1. MgN2Ti (space group R-3m), (0001)-plane biaxial strain: +3%: HSE06 a 3.088 Å, unit cell dimension c 14.75 Å, ρ 4.097 g/cm3, mean NN distance 2.135 Å, min. Ti–1NN distance 2.101 Å, largest Ti–ligand distance in the first coordination shell 2.101 Å
2. LiTe2Y (space group P3m1): r²SCAN a 4.401 Å, unit cell dimension c 7.512 Å, ρ 4.627 g/cm3, mean NN distance 2.833 Å
3. SrNbNO2 (space group P4mm): HSE06 a 3.912 Å, unit cell dimension c 4.581 Å, ρ 5.366 g/cm3, mean NN distance 2.040 Å
4. CuFeN (space group P4/nmm): r²SCAN a 2.829 Å, unit cell dimension c 7.754 Å, ρ 7.140 g/cm3, mean NN distance 1.989 Å, min. Fe–1NN distance 2.001 Å, largest Fe–ligand distance in the first coordination shell 2.224 Å
5. AlHf4N4 (space group I4/m), at 16 gigapascals: r²SCAN a 6.837 Å, unit cell dimension c 4.426 Å, ρ 12.79 g/cm3, mean NN distance 2.105 Å, min. Al–1NN distance 2.061 Å, largest Al–ligand distance in the first coordination shell 2.061 Å
6. Cu4GeHg2S8Si (space group Pm), -0.5% [100] uniaxial strain: HSE06 a 6.283 Å, b-axis length 7.691 Å, unit cell dimension c 6.566 Å, ρ 5.299 g/cm3, mean NN distance 2.264 Å, min. Hg–1NN distance 2.542 Å
7. Ba2O6SrTe (space group R-3): PBEsol a 6.103 Å, unit cell dimension c 14.62 Å, ρ 6.190 g/cm3, mean NN distance 2.144 Å
8. 1T-HfSe2, at 3 gigapascals: r2SCAN+D3(BJ) a 3.692 Å, unit cell dimension c 5.923 Å, ρ 7.988 g/cm3, mean NN distance 2.642 Å, min. Se–1NN distance 2.642 Å, largest Se–ligand distance in the first coordination shell 2.642 Å; vs measured: HfSe2 (P-3m1) at ambient pressure: density = 7.46 g/cm³; HfSe2 (hexagonal, P-3m1) at ambient pressure: a = 3.75 Å
9. BCa3N3 (space group P4/mmm): r²SCAN a 3.548 Å, unit cell dimension c 8.107 Å, ρ 2.817 g/cm3, mean NN distance 1.898 Å; vs measured: a = 3.549, c = 8.214 Å (diffraction)
10. Ge4P4Ru (space group P1), (001)-plane biaxial strain: +3%: HSE06 a 5.218 Å, b-axis length 5.938 Å, unit cell dimension c 6.272 Å, ρ 5.071 g/cm3, mean NN distance 2.362 Å, min. P–1NN distance 2.327 Å
11. GaInTe2 (space group P4/mmm): r²SCAN a 4.268 Å, unit cell dimension c 6.141 Å, ρ 6.529 g/cm3, mean NN distance 3.018 Å, min. Ga–1NN distance 3.018 Å, largest Ga–ligand distance in the first coordination shell 3.071 Å
12. AgCl6IrK2 (space group P-3m1), +1% [1-100] uniaxial strain: HSE06 a 7.025 Å, unit cell dimension c 6.874 Å, ρ 3.363 g/cm3, mean NN distance 2.575 Å, min. Cl–1NN distance 2.354 Å, largest Cl–ligand distance in the first coordination shell 2.355 Å